Computed values

compound; space group; system; experiment; theory; remark; result
Hf₃ZrO₈; Amm2; +1.6% equibiaxial strain in (100), other strain components zero; -; r2SCAN; -; "mean nearest-neighbour distance 2.056 Å; minimum first-shell distance around Hf 2.045 Å; longest Hf–neighbour distance in the first coordination sphere 2.066 Å"
ScSb₃SeTe₅; Cm; -; -; LDA; -; formation energy -0.4 eV/atom
MgBi₂TiO₆; R3; -; -; LDA; -; atomic volume 12 Å3/atom
α-cristobalite GeO₂; -; uniaxial [110] strain of +1%; -; LAK; doubtful: the cell may not be fully relaxed; "total energy per atom referenced to zero strain -1.032 meV per atom; uniaxial stress (tension positive) 0.621 GPa"
Sr₂HfSnO₆; I4/m; uniaxial [110] strain of +1%; -; SevenNet-0+D3(BJ) (machine-learned potential); -; lowest optical phonon frequency at Γ (imaginary shown as negative) -91.74 cm-1
hexagonal La₂O₂S; P3̄m1; uniaxial [0001] strain of -2.4%; -; PBEsol; -; theoretical Eg 3.0 eV
1T-TiS₂; -; +1% isotropic strain within the (0001) plane; unstrained TiS2 (P-3m1): volume 18.96 Å³/atom (diffraction); GFN1-xTB (tight binding); doubtful: it relaxed to a cell whose proportions differ from the given one's by over 8%; atomic volume 18 Å3/atom
WMoP₂I₂; P6̄m2; at 2 GPa; -; PBE+D3(BJ); -; volume change -2.352 %
Fe4CoPt5; P4/mmm; -2.25% uniaxial strain along [100]; -; BLYP; -; "DOS within ~0.2 eV of EF 0.721 states/eV per atom; electron spin polarization in an energy window around EF -40.66 %; largest atomic spin magnetic moment 2.780 μB"
LaScAl₂O₆; I4̄2m; constrained to the LaYAl₂O₆ lattice; -; PBEsol; -; theoretical Eg 3.0 eV
SnSi₃O₈; P3; -; -; r2SCAN; doubtful: it includes the strain energy of another functional's geometry; formation energy -2.6 eV/atom
InP; -; -0.5% isotropic strain within the (001) plane; unstrained InP (cubic (-43m), F-43m): band gap 1.35 eV; GW (G₀W₀@PBE); -; theoretical Eg 0.9 eV